Computed values

formula & symmetry & case & method & remark & result & expt. \\
\hline
Ti2Pt2S3Se5 & Pm & - & SCAN+rVV10 & - & DOS within ~0.4 eV of E$_{F}$ 0.241 states/eV per atom & - \\
BaIrRhO$_{6}$ (barium iridium rhodium oxide) & P312 & uniaxial strain ε = +1% along [0001] & SevenNet-0 (machine-learned potential) & - & lowest Γ-point phonon frequency excluding acoustic modes (imaginary reported as negative) 80.11 cm⁻¹ & - \\
Ra2Fe4AsP3 & Amm2 & - & DFT-r2SCAN & - & ΔH$_{f}$ -0.6 eV atom⁻¹ & - \\
RbNaZnO$_{2}$ (rubidium sodium zinc oxide) & I4mm & - & DFT (LDA) & doubtful & directional harmonic mean hole mass ⟨1/m$_{h}$*⟩⁻¹ 1.640 m_e & - \\
YNbO$_{4}$ (yttrium niobium oxide) & P2/c & uniaxial strain ε = -2.4% along [100] & HISS & - & calculated band gap 5.9 eV & unstrained YNbO4 (C2/c): band gap 4.1 eV (powder, absorption edge and luminescence excitation) \\
Ti$_{5}$MoAl$_{2}$C$_{4}$ (titanium molybdenum aluminum carbide) & P$\bar{3}$m1 & - & AM05 & - & mean atomic volume 12 Å^3/atom & - \\
AgAu3Sn & Cm & - & DFT-PBEsol & - & calculated band gap 0.0 eV & - \\
Ac$_{2}$YTl$_{3}$Te$_{6}$ (actinium yttrium thallium telluride) & C2/m & (010)-plane biaxial strain: +2% & DFT-PBEsol & - & E$_{strain}$ 5.237 meV atom⁻¹; ⟨σ$_{∥}$⟩ (tension positive) 1.113 GPa & - \\
Ti$_{2}$Ru$_{6}$B (titanium ruthenium boride) & Fm$\bar{3}$m & - & SCAN+rVV10 & - & ΔH$_{f}$ -0.4 eV atom⁻¹ & - \\
Ni$_{2}$AlSi$_{2}$ (nickel aluminum silicide) & P$\bar{3}$m1 & - & DFT-HSE06 & - & DOS within ~0.2 eV of E$_{F}$ 0.199 states/eV per atom; Hill shear modulus 65.54 GPa; modulus of elasticity (Hill average) 174.1 GPa; elastic stiffness constant C$_{11}$ 271.8 GPa; elastic stiffness constant C$_{12}$ 128.3 GPa; elastic stiffness constant C$_{13}$ 97.61 GPa & - \\
LiMg$_{2}$GaS$_{4}$ (lithium magnesium gallium sulfide) & I$\bar{4}$2m & - & SevenNet-0 (machine-learned potential) & - & lowest Γ-point phonon frequency excluding acoustic modes (imaginary reported as negative) 115.6 cm⁻¹ & - \\
CuC$_{2}$N$_{3}$ & Cmcm & (010)-plane biaxial strain: +2% & HSE06+D3 & - & calculated direct gap E$_{g}$,dir 4.091 eV; E$_{strain}$ 0.888 meV atom⁻¹; ⟨σ$_{∥}$⟩ (tension positive) 0.786 GPa & - \\
Zr$_{2}$CO & Pmma & - & DFT-r2SCAN & - & ρ(300 K) 39 μΩ cm & - \\
HgCPN & P2$_{1}$/m & - & DFT (LDA) & - & electron effective mass 0.82 m_e & - \\
MgBeHg2S4 & I-42m & - & DFT-HSE06 & - & calculated band gap 2.1 eV & - \\
orthorhombic MnO4W & Cmmm & - & optB88-vdW & - & DOS within ~0.4 eV of E$_{F}$ 0.433 states/eV per atom; largest on-site spin moment 3.683 Bohr magnetons & MnO4W (P2/c): ordered moment 4.42 μB (for Mn) \\
MgAg$_{2}$PbS$_{4}$ (magnesium silver lead sulfide) & P$\bar{4}$2m & - & DFT-PBEsol & - & DOS within ~0.2 eV of E$_{F}$ 0.223 states/eV per atom; Hill shear modulus 13.41 GPa; modulus of elasticity (Hill average) 37.36 GPa; elastic stiffness constant C$_{11}$ 67.60 GPa; elastic stiffness constant C$_{12}$ 53.06 GPa; elastic stiffness constant C$_{13}$ 53.44 GPa & - \\
Hg$_{5}$S$_{4}$Se & Imm2 & - & PET-OMat-S (machine-learned potential) & without LO-TO splitting & ω$_{max}$(Γ) 251 cm⁻¹ & - \\
YIr$_{2}$B$_{2}$ (yttrium iridium boride) & Fddd & - & MACE-MPA-0 (machine-learned potential) & doubtful: it relaxed to a cell whose proportions differ from the given one's by over 8% & ΔH$_{f}$ -0.7 eV atom⁻¹ & - \\
WTaGe$_{2}$Si$_{2}$ & Cm & - & DFT-r2SCAN & - & ΔH$_{f}$ -0.2 eV atom⁻¹ & - \\
Cd$_{2}$Mg$_{5}$Se$_{7}$ (cadmium magnesium selenide) & R3m & - & DFT-r2SCAN & - & electron effective mass 0.19 m_e & - \\
Cr-Ru compound Cr$_{4}$Ru & I4/m & (001)-plane biaxial strain: +2% & DFT-HSE06 & - & lowest Γ-point phonon frequency excluding acoustic modes (imaginary reported as negative) 164.2 cm⁻¹ & - \\
Hf5Al2 & C2/m & at 6 GPa & DFT-r2SCAN & - & lattice parameter along the a axis 9.866 Å; lattice parameter b 4.015 Å; c-axis length 6.841 Å; ρ 11.68 g/cm^3; mean nearest-neighbour distance 2.935 Å; ⟨d⟩ from the Hf site to its 12 NNs 3.013 Å & - \\
galena (PbS) & Fm-3m & -2% biaxial strain in the (111) plane & DFT-r2SCAN & - & lowest Γ-point phonon frequency excluding acoustic modes (imaginary reported as negative) 26.42 cm⁻¹ & - \\